First-principles data

formula	symmetry	system	expt.	method	result
W2CrSi2C5	P3m1, No. 156	constrained to the W2HfSi2C5 lattice	-	DFT-HSE06	calculated VBM–CBM gap 0.0 eV
Ca8SnGeP2	I4/mmm	at 1 GPa	-	DFT-r2SCAN	ΔV/V -2.286 %
BaZrO3	I4/mcm, No. 140	-	BaZrO3 (Pm-3m): volume 14.73 Å³/atom (diffraction)	vdW-DF3-opt1	V/N 15 Å³ per atom
YScSi	P4/nmm, No. 129	-	-	vdW-DF-cx	formation energy per atom -0.7 eV per atom